## Mg₄RhAg (space group No. 123)
MACE-MPA-0 (machine-learned potential) results
K_0: 62 GPa

## W₅AlN₆ (space group No. 156)
HSE06 results
ΔH_f: -0.2 eV per atom

## Ga₂Si₂O₇ (space group No. 12)
HSE06+BSE results
index of refraction at 589 nm (excitons included): 1.876

## SrMg₄S₃O₂ (space group No. 8)
r2SCAN results
remark: doubtful
harmonic average of the effective mass of holes over crystal directions: 0.796 m₀

## Al₃W₂V (space group No. 123)
r2SCAN results
remark: without LO-TO splitting
ω_max(Γ): 363 1/cm

## TiNbGe (space group No. 139)
r2SCAN results
ΔH_f: -0.6 eV per atom

## TiMoCu (space group No. 129), (100) in-plane biaxial strain of +0.75%
EAM (force field) results
E_strain: 1.054 meV/atom
average in-plane stress (tensile positive): 1.437 GPa

## HfTa₂V₃C₆ (space group No. 99)
PBEsol results
elastic modulus C33: 659.5 GPa
elastic modulus C44: 175.3 GPa
polycrystalline Poisson's ratio ν (Hill average): 0.219
longitudinal wave speed c_L in a polycrystal: 7.489 km/s
transverse elastic wave velocity in the polycrystal: 4.494 km/s
Debye temperature derived from elastic moduli: 683.0 K

## Ta₆AlSi (space group No. 200)
r2SCAN results
mean atomic volume: 17 Å^3/atom

## Mg₂Zn₄Se₃S₂Te (space group No. 1)
r2SCAN results
mean high-frequency relative permittivity: 5.538
static refractive index n(0) averaged over directions: 2.353

## MgCuP (space group No. 216)
PBEsol results
remark: without LO-TO splitting
ω_max(Γ): 336 1/cm

## HfRu₃B (space group No. 221)
MS2 results
computed band gap E_g: 0.0 eV

## ZrSn₃Te₈ (space group No. 10)
OFR2 results
mean density of states in a window of roughly ±0.4 eV centred on E_F: 0.713 states/eV per atom

## La2ZnHgHf2As6 (space group Pm)
PET-OMat-S (machine-learned potential) results
mean atomic volume: 24 Å^3/atom

## sphalerite ZnSe
PBEsol results
mean atomic volume: 22 Å^3/atom
experimental value: volume = 22.76 Å³/atom (diffraction)

## Be2Zn3S4Se (space group I-4m2)
HSE06 results
remark: without LO-TO splitting
ω_max(Γ): 598 1/cm

## Pd₂AuIn (space group No. 123)
optPBE-vdW results
K_0: 131 GPa

## KTlIn₂Cl₄ (space group No. 10), using the RbTlIn₂Cl₄ cell parameters
HSE06 results
computed E_g^dir: 2.871 eV

## In₂Ga₂Se₃Te (space group No. 160)
r2SCAN+rVV10+SOC results
mean atomic volume: 28 Å^3/atom

## ErCoCu (space group Imma)
PET-OMat-S (machine-learned potential) results
K_0: 108 GPa

## TaWGe₂Si₂ (space group No. 12)
HSE06 results
computed band gap E_g: 0.0 eV

## GeZr₃C₃Sn (space group No. 25)
HLE17 results
mean density of states in a window of roughly ±0.2 eV centred on E_F: 0.457 states/eV per atom

## ZrPdLi (space group No. 42)
HSE06 results
computed band gap E_g: 0.0 eV

## Ga3P2Sb (space group P-4m2)
r2SCAN+SOC results
ΔH_f: -0.4 eV per atom